First-principles data

Formula & Symmetry & System & Method & Remark & Result & expt. \\
\hline
U2Pd2Sn & P4/mbm & - & DFT (PBEsol) & - & a 7.438 angstrom; c 3.795 angstrom; density 12.77 g/cm^3; mean nearest-neighbour (NN) spacing 2.815 angstrom; shortest interatomic distance 2.767 angstrom & a = 7.603 Å (X-ray diffraction) \\
As$_2$In$_5$PSb$_2$ & No. 44 & - & DFT (PBEsol) & - & lowest zone-center optical phonon frequency (negative if imaginary) 37.24 cm^-1 & - \\
F$_{18}$Ga$_3$NbV$_2$ & No. 2 & - & GW (G₀W₀@r²SCAN) & - & calculated band gap 1.98 eV & - \\
Ba$_2$Cd$_2$Cu$_2$S$_5$ & No. 12 & - & HSE06 hybrid DFT & - & a 14.68 angstrom; unit-cell parameter b 4.119 angstrom; c 9.286 angstrom; density 5.080 g/cm^3; mean nearest-neighbour (NN) spacing 2.533 angstrom; β (conventional cell) 113.7 ° & - \\
O$_3$VZn & No. 63 & P dopant on an O site ($\mathrm{P_{O}}$) (4-fold site), 1 of 18 replaced & HSE06 hybrid DFT & - & calculated electronic gap between occupied and empty levels 1.775 eV; total spin moment m$_s$ of the cell 5 μB; maximum local spin moment 0.792 μB & - \\
C$_4$MgN$_8$Zn$_3$ & No. 5 & - & HSE06 hybrid DFT & doubtful & hole effective mass (harmonic mean over directions) 1.542 m_0 & - \\
LaO$_6$PbSb & No. 149 & neutral missing O atom ($\mathrm{V_{O}}$), 27-atom host supercell, chemical potentials taken from the elemental phases & HSE06 hybrid DFT & doubtful: it includes the strain energy of another functional's geometry & E$_{form}$ 2.47 eV & - \\
(100) CdLiPSe$_4$ surface & No. 82 & film 9.3 angstroms in thickness & DFT (PBEsol) & - & CBM depth below vacuum 3.91 eV & - \\